With PET-OMat-S (machine-learned potential), we obtain for Hf₄MnPd₃ intermetallic (P4/mmm) a K0 of 146 GPa.
Calculations on Zr₃VO (zirconium vanadium oxide) (Cmcm) (alternating spin-up and spin-down (001) planes) with N12 yield a DOS within ~0.2 eV of EF of 1.071 states/eV per atom and a maximum local spin moment of 1.127 μ_B.
With DFT-LDA, we obtain for MgNi₂Al intermetallic (P4/mmm) a volume of 12.2 Å^3/atom.
With HSE06 hybrid DFT, we obtain for V₃Mo₅ intermetallic (Im3̄m) a calculated VBM–CBM gap of 0.00 eV.
With HSE06 hybrid DFT, we obtain for Ni₃In intermetallic (P6₃/mmc) (remark: doubtful) a volume of 13.1 Å^3/atom.
Calculations on InTe₂ (indium telluride) (P3̄m1) with EV93 yield a DOS within ~0.2 eV of EF of 0.598 states/eV per atom and an average Fermi velocity of 6.911 10⁵ m/s.
With DFT (PBEsol), we obtain for GaGeTe₃ (P2₁/m) an average distance from the Ga site to its 4 nearest neighbors of 2.661 Å.
Calculations on Y2WMoSi2C (Cm) (+2% uniaxial strain along [001], other dimensions held) with PET-OMAD-S (machine-learned potential) yield an energy relative to the unstrained structure of 4.466 meV per atom and a uniaxial stress (tension positive) of 4.067 GPa.
Calculations on Sc₂N (scandium nitride) (P6₃mc) with rSCAN (remark: doubtful: it includes the strain energy of another functional's geometry) yield a ΔEf of -1.45 eV per atom.
Calculations on Hf₂Ni₂SiGe₃ (Amm2) with HSE06 hybrid DFT yield a calculated VBM–CBM gap of 0.00 eV.
With r2SCAN meta-GGA, we obtain for Co₂B₃ (cobalt boride) (P6₃/mmc) a volume of 7.9 Å^3/atom.
With GLLB-SC, we obtain for HfO2 (P42/nmc) a calculated minimum direct band gap of 7.933 eV. Experimentally, HfO2 (phase not stated) has a smallest direct gap of 5.9 eV.
Calculations on MoRuCo intermetallic (Amm2) ((001) in-plane biaxial strain of +1%) with r2SCAN meta-GGA yield a volume of 13.2 Å^3/atom.
Calculations on CsNa₄LiBi₂ intermetallic (P3m1) with DFT (PBEsol) yield a calculated VBM–CBM gap of 0.00 eV.
With HSEsol, we obtain for Ba₄ZrSn₂RuO₁₂ (R3̄m) a maximum local spin moment of 1.545 μ_B.
Calculations on delafossite ScCuO2 (R-3m) with HSE06 hybrid DFT yield a calculated minimum direct band gap of 3.713 eV, a G_Hill of 48.94 GPa, a Young's modulus (Voigt–Reuss–Hill average) of 132.1 GPa, an elastic constant C11 of 226.2 GPa, an elastic constant C12 of 70.69 GPa and an elastic constant C13 of 97.38 GPa. Experimentally, it has an optical gap of 3.88 eV (3-layer polytype, powder, UV-vis absorption spectra).
Calculations on C₄H₁₀N₄O₂ (P1̄) (at p = 4 GPa) with HSE06+D3 yield an a-axis lattice constant of 4.860 Å, a unit-cell edge length b of 7.440 Å, a length of lattice vector c of 8.481 Å, a density of 1.716 g/cm³ and an average nearest-neighbor distance ⟨dNN⟩ of 1.085 Å.
With r2SCAN meta-GGA, we obtain for Sr₂SnBi₂ intermetallic (Immm) a ΔEf of -0.76 eV per atom.
With DFT (PBEsol), we obtain for FeAg3 (Pm-3m) (remark: not the ground state) a DOS within ~0.2 eV of EF of 1.650 states/eV per atom, an average Fermi velocity of 1.946 10⁵ m/s, a spin polarisation near the Fermi level of -80.36 %, a G_Hill of 17.37 GPa, a Young's modulus (Voigt–Reuss–Hill average) of 49.75 GPa and an elastic constant C11 of 136.7 GPa.
Calculations on Si7Ge2Sn5 (R3m) (at 3 GPa) with GW (G0W0@r2SCAN) yield a calculated minimum direct band gap of 0.611 eV.
With DFT (PBEsol), we obtain for Mg₂GeO₄ (I4̄2d) a G_Hill of 34.83 GPa, a Young's modulus (Voigt–Reuss–Hill average) of 90.10 GPa and an elastic constant C44 of 59.86 GPa. Experimentally, Mg2GeO4 (spinel, Fd-3m) has a shear modulus of 110 GPa (single crystal, 298 K).
Calculations on ZrTaRu₂ intermetallic (P4/mmm) with r2SCAN+D3(BJ)-ATM yield a calculated VBM–CBM gap of 0.00 eV.
Calculations on IrCuO₄ (iridium copper oxide) (I4₁md) with r2SCAN meta-GGA yield an elastic constant C33 of 354.9 GPa, an elastic constant C44 of 39.31 GPa, a ν (Hill average) of 0.368, a polycrystalline longitudinal elastic wave velocity vl of 5.873 km s⁻¹, a transverse wave speed cT in a polycrystalline solid of 2.687 km s⁻¹ and a ΘD (elastic) of 416.6 K.
Calculations on CsZnInCl6 (P312) with GW (G0W0@r2SCAN) yield a calculated minimum direct band gap of 6.554 eV.
Calculations on Pb2Hg2S3Te (Amm2) with PET-MAD-S 1.6 (machine-learned potential) yield a volume of 31.0 Å^3/atom.
With DFT (PBEsol), we obtain for Fe₃CoNi₁₂ intermetallic (P4/mmm) a K0 of 229 GPa.
With LDA (VWN), we obtain for Nb₄Al intermetallic (Fmmm) a DOS within ~0.2 eV of EF of 0.984 states/eV per atom.
Calculations on MgHgZnTe₃ (magnesium mercury zinc telluride) (Imm2) (shear strain of +3.6% between the [010] and [001] directions) with DD-r2SCANH yield a calculated minimum direct band gap of 1.533 eV.
Calculations on rutile MgF₂ (P4₂/mnm) ((001) in-plane biaxial strain of -1%) with optB88-vdW (remark: doubtful: the differences between the cells may be largely numerical noise or rounding; without LO-TO splitting) yield a highest-frequency Γ mode without LO–TO splitting of 530 cm^-1. When unstrained MgF2 (P42/mnm) is measured, the highest zone-centre phonon is 515 cm⁻¹ (polarized Raman scattering at room temperature).
With DFT-LDA, we obtain for Pb₈Se₅STe₂ (F222) (remark: doubtful: it includes the strain energy of another functional's geometry) a ΔEf of -0.53 eV per atom.
Calculations on Sr₄Sb₂O (I4mm) with HSEsol yield a volume of 29.8 Å^3/atom.
With GW (G0W0@r2SCAN), we obtain for In₄P₃As (R3m) a calculated VBM–CBM gap of 0.96 eV.